r2SCAN+rVV10 run on orthorhombic SnNiSb (Pmn21) finished: DOS within ~0.2 eV of EF = 0.275 states/eV per atom
HISS+SOC run on orthorhombic ordered W0.75Mo0.25C (Pmm2) finished: DOS within ~0.2 eV of EF = 0.088 states/eV per atom
HSE run on Ti3Sn (Pm-3m) finished: DOS within ~0.2 eV of EF = 0.759 states/eV per atom, average Fermi velocity = 2.595 10⁵ m/s
r2SCAN+rVV10 run on Nb2Ge (P4/nmm) finished: DOS within ~0.2 eV of EF = 0.505 states/eV per atom
r²SCAN run on orthorhombic Al4Ni2TaTi (Pmm2), uniaxial strain ε = -2% along [001] finished: DOS within ~0.2 eV of EF = 0.715 states/eV per atom, energy difference ΔE with respect to the unstrained lattice = 3.662 meV/atom, uniaxial stress (tension positive) = -3.820 GPa
GGA-PBEsol run on L10 NiPt (P4/mmm) finished: DOS within ~0.2 eV of EF = 1.540 states/eV per atom, average Fermi velocity = 3.243 10⁵ m/s, spin polarisation of the electronic states near the Fermi level = -42.32 %, maximum local spin moment = 0.693 μB [observed: Ni0.5Pt0.5 (alloy, Fm-3m): ordered moment = 0.28 μB (for Ni, magnetic diffuse neutron scattering)]
GGA-PBEsol run on TiPd5Sb (P4/mmm) finished: DOS within ~0.2 eV of EF = 0.582 states/eV per atom, Voigt–Reuss–Hill shear modulus = 55.29 GPa, isotropic Young's modulus in the Voigt–Reuss–Hill (VRH) scheme = 149.3 GPa, elastic tensor component C11 = 214.9 GPa, elastic tensor component C12 = 143.4 GPa, elastic tensor component C13 = 138.8 GPa
r2SCAN+SOC run on monoclinic In2PdAu (Pm) finished: DOS within ~0.2 eV of EF = 0.400 states/eV per atom
WC run on cubic Ir7Co (Fm-3m) finished: DOS within ~0.2 eV of EF = 1.220 states/eV per atom, spin polarisation of the electronic states near the Fermi level = 15.71 %, maximum local spin moment = 1.525 μB
GGA-PBEsol run on orthorhombic BiCa2Sb2 (Immm) finished: DOS within ~0.2 eV of EF = 0.411 states/eV per atom
HISS run on cubic InAu3 (Pm-3m) finished: DOS within ~0.2 eV of EF = 0.244 states/eV per atom, average Fermi velocity = 15.45 10⁵ m/s
GGA-PBEsol run on Sr2PdCuAs2 (P-6m2) finished: DOS within ~0.2 eV of EF = 0.279 states/eV per atom, Voigt–Reuss–Hill shear modulus = 36.29 GPa, isotropic Young's modulus in the Voigt–Reuss–Hill (VRH) scheme = 92.59 GPa, elastic tensor component C11 = 145.5 GPa, elastic tensor component C12 = 73.28 GPa, elastic tensor component C13 = 31.19 GPa
DFT-LDA run on rhombohedral GeSb2Se2Te2 (R-3m), -1% biaxial strain parallel to (10-10) finished: DOS within ~0.2 eV of EF = 0.136 states/eV per atom, energy difference ΔE with respect to the unstrained lattice = 1.726 meV/atom, average in-plane stress (tensile positive) = -0.933 GPa
MS0 run on trigonal Ni2TaLaGe2 (P-3m1) finished: DOS within ~0.2 eV of EF = 0.691 states/eV per atom
mBEEF run on tetragonal ZnCuRhHf (I-4m2) finished: DOS within ~0.2 eV of EF = 0.350 states/eV per atom, average Fermi velocity = 3.087 10⁵ m/s
r²SCAN run on A15 GaV3 finished: DOS within ~0.2 eV of EF = 1.702 states/eV per atom
GGA-PBEsol run on rhombohedral Sc2SiTe (R3m), using the Sc2GeTe cell parameters finished: DOS within ~0.2 eV of EF = 0.326 states/eV per atom, average Fermi velocity = 4.098 10⁵ m/s, ħω_p (directional average) = 2.628 eV, ab-plane unscreened plasma frequency = 2.433 eV, Drude plasma energy ħω_p along the c axis = 2.979 eV, orientationally averaged ρλ figure of merit = 34.33 10⁻¹⁶ Ω m²
HSE12s run on orthorhombic Al2GaNiAg2Ti3 (Amm2) finished: DOS within ~0.2 eV of EF = 0.382 states/eV per atom
AM05 run on hexagonal AlNiAgHf (P63mc), using the HfPdNiAl cell parameters finished: DOS within ~0.2 eV of EF = 0.577 states/eV per atom
r²SCAN run on tetragonal CoRuZrSc (P4mm) finished: DOS within ~0.2 eV of EF = 0.407 states/eV per atom, average Fermi velocity = 3.441 10⁵ m/s
DFT-LDA run on MoSi2C3 (I-4m2) finished: DOS within ~0.2 eV of EF = 0.492 states/eV per atom
HISS run on hexagonal Mn3Ge (P63/mmc), -2.25% uniaxial strain along [0001] finished: DOS within ~0.2 eV of EF = 0.445 states/eV per atom, spin polarisation of the electronic states near the Fermi level = -54.61 %, maximum local spin moment = 4.405 μB [observed: unstrained Mn3Ge (hexagonal, breathing kagome, P63/mmc): ordered moment = 2.2 μB (for Mn, 10 K, polarized neutron diffraction)]
DFT-LDA run on tetragonal FeZnSb (P4/nmm), using the CuFeSb cell parameters finished: DOS within ~0.2 eV of EF = 1.204 states/eV per atom, spin polarisation of the electronic states near the Fermi level = -48.16 %, maximum local spin moment = 1.867 μB
r2SCAN+SOC run on rhombohedral AlAg2Sr (R3m) finished: DOS within ~0.2 eV of EF = 0.482 states/eV per atom, average Fermi velocity = 7.023 10⁵ m/s